Nb2AsP (Imm2), (010) surface, 3.4 Å film | rev-vdW-DF2 | VBM depth below vacuum 5.08 eV
ZnGeN2 (R3m), Ag_Zn center, site fraction 1/7 | PBEsol | cell length a 3.187 Å | unit cell dimension c 15.98 Å | average distance from the dopant site to its 4 nearest neighbors 2.158 Å | ΔV/V (per-atom volumes) 1.622 %
CuTe2Br (P21/c), (010) surface, 12.0 Å film | BLYP+D3(BJ) (remark: doubtful: it includes the strain energy of another functional's geometry) | specific surface energy 0.60 J/m²
NaCl-type YSb, La_Y center, site fraction 1/16 | PBE | cell length a 6.229 Å | average distance from the dopant site to its 6 nearest neighbors 3.174 Å | ΔV/V (per-atom volumes) 1.103 %
(001)-oriented rock-salt TiC surface (Fm-3m), thickness t = 17.2 Å | BLYP | E_vac − EF 4.27 eV; vs measured: work function = 3.8 eV ((001) face, experiment quoted from Oshima et al.)
Nb3NiZn (I4mm) | PET-OMat-S (machine-learned potential) | elastic stiffness constant C44 41.44 GPa
gamma-MoC (P-6m2), (11-20) surface, 7.3 Å film | MACE-MPA-0 (machine-learned potential) | specific surface energy 3.20 J/m²
Janus PtSSe (P3m1), sheet, 3 layers | PBE+D3(BJ) | cleavage energy 0.74 J/m²
Na5Cl3Br2 (C2/m), (100) surface, 9.1 Å film | PBEsol | VBM depth below vacuum 6.42 eV
Na2BiSbO6 (R3), Cd_Na center (site 2 of 2), site fraction 1/8 | PBEsol (remark: doubtful: it includes the strain energy of another functional's geometry) | ΔE_sub 0.96 eV
(10-10)-oriented Pb3SeTe2 surface (P-3m1), thickness t = 3.9 Å | HSE06@PBE | E_vac − E_CBM 3.94 eV
ordered Sn0.125Si0.875 (Amm2), Al_Sn center, site fraction 1/4 | WC | calculated E_LUMO − E_HOMO 0.000 eV